{"compound": "alpha-CdSO4", "method": "vdW-DF2", "volume per atom [Å³ per atom]": 13, "observed": "volume = 12.12 Å³/atom (diffraction)"}
{"compound": "KCu4AsS4", "space_group": "P21", "method": "HSE06 hybrid DFT", "theoretical minimum direct band gap [eV]": 2.49}
{"compound": "Cs2AgBiCl6 double perovskite", "space_group": "Fm-3m", "method": "LAK", "a-axis length [Å]": 10.908, "observed": "a = 10.751 Å (single crystal, 293 K, single-crystal X-ray diffraction)"}
{"compound": "K2Si2O5", "space_group": "Cc", "method": "r²SCAN+D3", "volume per atom [Å³ per atom]": 15, "observed": "volume = 15.15 Å³/atom (150 K, diffraction)"}
{"compound": "SnBa2CsS4Cl", "space_group": "P2_1/c", "method": "GGA-PBE", "a-axis length [Å]": 10.075, "lattice parameter c [Å]": 12.780, "∠(a, c) [degrees]": 91.16}
{"compound": "hcp Cd", "method": "r²SCAN+D3, Reuss's bound, as under hydrostatic pressure", "bulk elastic modulus [GPa]": 46, "observed": "bulk modulus = 46 GPa (298 K)"}
{"compound": "Cr2MgO4", "space_group": "Cmcm", "method": "LAK", "Cr spin magnetic moment ms [μB]": 2.40, "observed": "Cr2MgO4 (phase not stated): ordered moment = 2.63 μB (for Cr, 4.2 K)"}
{"compound": "spinel Rh2CuS4", "space_group": "Fd-3m", "method": "HSE06 hybrid DFT", "volume per atom [Å³ per atom]": 17, "observed": "volume = 16.76 Å³/atom (diffraction)"}
{"compound": "zinc-blende ZnSe", "space_group": "F-43m", "method": "BLYP", "volume per atom [Å³ per atom]": 25, "observed": "volume = 22.76 Å³/atom (diffraction)"}
{"compound": "MnBr2", "space_group": "P-3m1", "method": "r²SCAN+D3", "remark": "D3 may have made this false", "a-axis length [Å]": 3.834, "lattice parameter c [Å]": 6.257, "observed": "a = 3.869 Å (CdI2 type)"}
{"compound": "altaite (PbTe)", "method": "AM05", "elastic tensor component C33 [GPa]": 118, "elastic tensor component C44 [GPa]": 14.9, "elastic tensor component C66 [GPa]": 14.9, "observed": "C44 = 13 GPa (altaite, 298 K)"}
{"compound": "YB6", "space_group": "Pm-3m", "method": "r2SCAN meta-GGA", "longitudinal wave velocity vl [km/s]": 8.83, "S-wave velocity VS [km/s]": 4.75, "θD [K]": 670, "observed": "Debye temperature = 706 K (CaB6-type cubic, single crystal, calorimetric, low-temperature specific heat)"}
{"compound": "tetragonal TlS", "space_group": "I4/mcm", "system": "on the r2SCAN+rVV10 structure", "method": "QSGW with the vertex", "theoretical minimum direct band gap [eV]": 2.02, "observed": "TlS (TlS II, α-NaFeO2 type, R-3m): optical gap = 1.0 eV (298 K, high-pressure phase retained at ambient pressure, uncertainty 0.1 eV, optical absorption)"}
{"compound": "InCsCl3", "space_group": "I4/m", "method": "r²SCAN+rVV10", "heat of formation [eV/atom]": -1.8}
{"compound": "Na3As-type Na3Sb", "method": "PBE0", "theoretical minimum direct band gap [eV]": 1.55, "observed": "band gap = 1.1 eV (α)"}
{"compound": "TlGaTe2", "space_group": "I4/mcm", "method": "revPBE+D3", "longitudinal wave velocity vl [km/s]": 2.69, "S-wave velocity VS [km/s]": 1.58, "θD [K]": 168, "observed": "Debye temperature = 155 K (TlSe type)"}